HSE06 predicts that orthorhombic MgSiN2 (#33) has a calculated minimum direct band gap of 5.98 eV. Measurements on MgSiN2 (Pna21) find a smallest direct gap of 6.35 eV (film, optical transmittance).